Calculated properties

r2SCANh run on GaBe8Mg7S16 (space group P2) finished: formation energy per atom = -1.32 eV atom⁻¹
r²SCAN run on WNa5SbSe2S6 (space group P2) finished: magnetization M = 0.00 μB per atom
r²SCAN run on La3Ni2PtAl3 (space group P-62m), (11-21) surface, no spin finished: specific surface energy = 1.13 J/m^2
r²SCAN run on Al2Ga4AuAg2Li3O12 (space group Cmcm), (001)-oriented surface finished: specific surface energy = 1.14 J/m^2
r²SCAN run on Ag3PS4 (space group Pmn2_1), (120)-oriented surface finished: specific surface energy = 0.21 J/m^2
HSE run on Na7O4H (space group R3m) finished: calculated smallest valence-to-conduction band separation at the same k-point = 3.14 eV
GGA-PBEsol run on defect chalcopyrite In2ZnTe4 finished: atomic volume = 32.7 Å³ per atom
HSE run on Hf2O3Se (space group P4/nmm) finished: calculated smallest valence-to-conduction band separation at the same k-point = 2.65 eV
r2SCAN+rVV10 run on La5Sr2O3N4 (space group I4/mmm) finished: calculated energy band gap = 0.00 eV
r2SCAN+U run on V3AlSr8O16 (space group C2/m), element: O finished: energy to create one oxygen vacancy on a crystal facet = 4.06 eV
HSE run on Sr2CdWO6 (space group P21/c) finished: calculated smallest valence-to-conduction band separation at the same k-point = 4.76 eV
r²SCAN run on W8Nb (space group I4/mmm) finished: formation energy per atom = -0.03 eV atom⁻¹
HSE06, as a correction to r2SCAN+rVV10 run on LaTl2P2S7 (space group C2/m), (20-1)-oriented surface finished: electron affinity χ calculated with HSE06 = 2.97 eV
a Pourbaix diagram (r2SCAN, with tabulated energies of ions and oxides) run on Ca5Ba3Na2B6N12 (space group P-1), pH: 7 finished: Gibbs free energy relative to the stable Pourbaix phases at 1.23 V and pH 7 = 3.16 eV atom⁻¹, mole fraction of constituent elements other than O and H leached or evolved as gas at 1.23 V, pH 7 = 100 %, Pilling–Bedworth ratio for the O-containing solids formed at pH 7 and 1.23 V = 0.0
HSE run on IrTi8Al15O40 (space group Pm) finished: calculated band-gap energy (incl. SOC) = 2.66 eV, density = 4.11 g/cc, E_hull (compound itself excluded from the hull) = 39 meV/atom
r²SCAN run on Cr3B2 (space group Cmmm), (111)-oriented surface finished: specific surface energy = 2.63 J/m^2